First-principles data

Task: estimate the HSE06 result for Zr$_2$Sn$_2$S$_7$Se [P3m1].
Answer: calculated largest energy gap near the Fermi level 1.194 eV and calculated energy gap between occupied and unoccupied states 1.194 eV

Task: estimate the HSE06 result for a Co dopant on a Ga site (Co$_{\mathrm{Ga}}$) in Sc$_2$InGaN$_4$ [I4/mmm] (1 in 4).
Answer: calculated largest energy gap near the Fermi level 1.509 eV and calculated energy gap between occupied and unoccupied states 1.509 eV

Task: estimate the optB88-vdW result for an I dopant on a Se site (I$_{\mathrm{Se}}$) (site 1 of 3) in Rb$_2$GeSe$_3$ [C2/m] (16.7% I) (remark: doubtful).
Answer: calculated largest energy gap near the Fermi level 0.548 eV

Task: estimate the vdW-DF2 result for TiSiO4 [F-43m].
Answer: calculated largest energy gap near the Fermi level 3.838 eV and calculated energy gap between occupied and unoccupied states 3.838 eV

Task: estimate the LDA result for YScInN$_3$ [I4mm].
Answer: calculated largest energy gap near the Fermi level 0.514 eV and calculated energy gap between occupied and unoccupied states 0.514 eV

Task: estimate the HSE06@PBE result for Al$_2$PAs [P3m1].
Answer: calculated largest energy gap near the Fermi level 2.006 eV and calculated energy gap between occupied and unoccupied states 2.006 eV

Task: estimate the HSE06 result for a neutral Hf vacancy in HfTiO4 [Pmc21] (24-atom cell).
Answer: calculated largest energy gap near the Fermi level 2.529 eV, calculated energy gap between occupied and unoccupied states 1.303 eV, total spin moment m$_s$ of the cell 2 μ_B and max. atomic spin moment m$_s$ 0.938 μ_B
When HfTiO4 (orthorhombic, Pbcn) is measured, the optical gap is 3.42 eV (film, as deposited, indirect allowed transition, XPS Hf:Ti 0.48:0.52, optical absorption).

Q: What does HSE06 give for a freestanding sheet of InGaTe$_2$?
A: The calculated largest energy gap near the Fermi level is 2.269 eV and the calculated energy gap between occupied and unoccupied states is 2.269 eV.

Task: estimate the HSE06@PBE result for InGa2P3 [P63mc].
Answer: calculated largest energy gap near the Fermi level 1.688 eV and calculated energy gap between occupied and unoccupied states 1.688 eV

Q: What does PW91 give for BaSrTi$_2$O$_6$ [R3m]?
A: The calculated largest energy gap near the Fermi level is 2.111 eV and the calculated energy gap between occupied and unoccupied states is 2.111 eV.
When Ba0.5Sr0.5TiO3 (alloy, Pm-3m) is measured, the optical gap is 3.2 eV (film, spin-coated at 8000 rpm on Si, annealed at 850 C, Tauc plot from reflectance).

Q: What does HSE06@PBE give for the neutral Se vacancy (V$_{\mathrm{Se}}$) (next to 3 Mo) in WMoSe$_4$ [P$\bar{6}$m2] (24-atom cell)?
A: The calculated largest energy gap near the Fermi level is 0.771 eV and the calculated energy gap between occupied and unoccupied states is 0.771 eV.
Experimentally, Mo0.5W0.5Se2 (monolayer, P63/mmc) has an optical gap of 1.65 eV (monolayer, 12 K, photoluminescence).

Task: estimate the HSE06 result for a Ge dopant on an Al site (Ge$_{\mathrm{Al}}$) (site 3 of 3) in Mg$_2$GaAl$_3$O$_8$ [P1] (1 in 6).
Answer: calculated largest energy gap near the Fermi level 2.323 eV and calculated energy gap between occupied and unoccupied states 0.000 eV

Q: What does r2SCAN+D3(BJ) give for a neutral Al vacancy in ScAlN2 [Pmmm] (under +1.6% of biaxial strain in the (100) plane ({110} on the underlying cubic axes), 64-atom cell)?
A: The calculated largest energy gap near the Fermi level is 1.145 eV and the calculated energy gap between occupied and unoccupied states is 0.000 eV.

Task: estimate the PBE result for WMoSe$_2$Te$_2$ [P3m1].
Answer: calculated largest energy gap near the Fermi level 0.529 eV and calculated energy gap between occupied and unoccupied states 0.529 eV

Q: What does PBEsol give for a Bi dopant on a Zn site (Bi$_{\mathrm{Zn}}$) in Li$_2$ZnSnSe$_4$ [I$\bar{4}$] (1 in 4)?
A: The calculated largest energy gap near the Fermi level is 0.911 eV and the calculated energy gap between occupied and unoccupied states is 0.000 eV.
As measured, undoped Li2ZnSnSe4 (Pc) has a band gap of 2.0 eV (powder, diffuse reflectance).

Q: What does vdW-DF-C09 give for HfZr$_3$O$_8$ [P1]?
A: The calculated largest energy gap near the Fermi level is 3.543 eV and the calculated energy gap between occupied and unoccupied states is 3.543 eV.